Computed values

DFT (r2SCAN) predicts that Al5Pt3Ti (space group Imm2) has a longest distance from Ti to its first shell of neighbours of 2.569 Å.

hybrid DFT (HSE06) predicts that Fe2Sb3 (space group R-3c) (+1.5% biaxial strain in the (0001) plane) (remark: doubtful) has an energy relative to the unstrained cell of 2.721 meV/atom and a mean in-plane stress, positive in tension of 1.396 GPa.

DFT (r2SCAN) gives BaFGaSi (space group P4/nmm) (constrained to the BaAlSiF lattice) a calculated band gap of 0.0 eV.

DFT-PBEsol gives CdHfMg2 (space group P4/mmm) (constrained to the TiCdMg2 lattice) a bulk modulus of 91 GPa.

MACE-MPA-0 (machine-learned potential) predicts that copper molybdate-III (ε_biax = +1% in the (001) plane) has an energy relative to the unstrained cell of 1.013 meV/atom and a mean in-plane stress, positive in tension of 1.356 GPa.

DFT (LDA) gives ordered InP0.25Sb0.75 (space group I-42m) a calculated band gap of 0.0 eV.

DD-r2SCANH gives orthorhombic CaZrO3 (space group Pnma) a calculated smallest direct gap of 6.484 eV.

HSE06+D3 gives C5N4 (space group R3c) (at a pressure of 3 GPa) a lattice constant a of 8.361 Å, a lattice constant c of 11.02 Å, a density of 1.734 g/cm³, a mean distance to the nearest neighbour of 1.182 Å, a shortest distance from N to its first shell of neighbours of 1.145 Å and a longest distance from N to its first shell of neighbours of 1.147 Å. Experimentally, C5N4 (R3c) at ambient pressure has a = 9.062, c = 11.625 Å.

rVV10 gives C6H5IN2 (space group P-1) a volume of 13 Å³ per atom.

hybrid DFT (HSE06) gives Fe2Mn3Ni (space group P3m1) a volume of 15 Å³ per atom.

r2SCAN+D3(BJ) gives ordered Hf0.5Zr0.5I2Cl (space group C2) (ε_biax = +1% in the (001) plane) a longest distance from Hf to its first shell of neighbours of 2.511 Å and a strain normal to the (001) plane of -0.132 %.

M06-SX predicts that F6NiSr (space group R-3) has a calculated smallest direct gap of 5.278 eV.

HSE12 predicts that SrCuZnGe2 (space group I-4m2) has an elastic constant C33 of 134.6 GPa, an elastic constant C44 of 59.06 GPa, a Poisson's ratio (Hill average) of 0.202, a longitudinal speed of sound in a polycrystal of 4.719 km/s, a transverse speed of sound in a polycrystal of 2.885 km/s and an elastic Debye temperature of 352.6 K.

PBEsol+DMFT gives Hf3Se9TeV2 (space group P3m1) a largest lasting moment of a d shell in the paramagnet of 1.166 μB, a largest instantaneous moment of a d shell of 2.118 μB and a mass enhancement of the quasiparticles of 2.128.

BEEF-vdW predicts that CdCo3O12V4 (space group Im-3) has a net moment of 0.4 μB per atom.

SOGGA predicts that Sc3CuO (space group Cmcm) (remark: doubtful: it includes the strain energy of another functional's geometry) has an energy of formation of -1.3 eV per atom.

PBEsol+D3(BJ) gives Au3CuS2 (space group I41/amd) (remark: doubtful: it includes the strain energy of another functional's geometry) an energy of formation of 0.0 eV per atom.

MACE-MPA-0 (machine-learned potential) gives Ni7Pt2 (space group P-62m) (remark: without LO-TO splitting) a top optical phonon of 271 cm⁻¹.

DFT (r2SCAN) predicts that FeLaPtScZn4 (space group Amm2) has a density of states within about 0.2 eV of the Fermi level of 0.595 states/eV per atom, a spin polarisation near the Fermi level of -16.73 % and a largest spin moment on one atom of 2.671 μB.

hybrid DFT (HSE06) gives Ga5PAs3Sb (space group Imm2) a calculated smallest direct gap of 1.077 eV and a hole mass (harmonic mean over directions) of 0.145 m_e.

r2SCAN-L gives Ga3Sn2 (space group R-3m) a density of states within about 0.2 eV of the Fermi level of 0.441 states/eV per atom.

DFT (r2SCAN) gives TiV2TaC4 (space group P2/m) a density of states within about 0.2 eV of the Fermi level of 0.440 states/eV per atom.

optB86b-vdW gives CaN2Ti (space group I41/amd) a density of states within about 0.2 eV of the Fermi level of 0.051 states/eV per atom.

OFR2 predicts that GeH4I3N (space group R3) has a mean electron mass of 0.61 electron masses.

PET-OMAD-S (machine-learned potential) predicts that BaIn4As2 (space group C2/m) has a volume of 27 Å³ per atom.

PET-OMAD-S (machine-learned potential) gives Cu2NbSn4Zr (space group Cm) (at a pressure of 16 GPa) a volume of 17 Å³ per atom.

rVV10 predicts that C6H8Br4Hg2N2 (space group P-1) has a volume of 15 Å³ per atom. In experiments on it, the volume is 15.39 Å³/atom (100 K, diffraction).

PET-MAD-S 1.6 (machine-learned potential) predicts that OTi6 (space group P-31m) (ε_biax = -3.6% in the (11-20) plane) has a volume of 15 Å³ per atom. In the lab, unstrained OTi6 (P-31m) shows a volume of 15.43 Å³/atom (diffraction).

DFT (LDA) predicts that BaPPt2 (space group I41/amd) has a density of states within about 0.2 eV of the Fermi level of 0.363 states/eV per atom.

DFT-PBEsol gives Ga3In4N6Sb (space group R3m) an energy of formation of 0.0 eV per atom.

DFT-PBEsol predicts that Ti5Al (space group Cmmm) (-1.6% biaxial strain in the (001) plane) has a volume of 16 Å³ per atom.

hybrid DFT (HSE06) predicts that CaLaIr4As4 (space group P4/mmm) has a calculated band gap of 0.0 eV.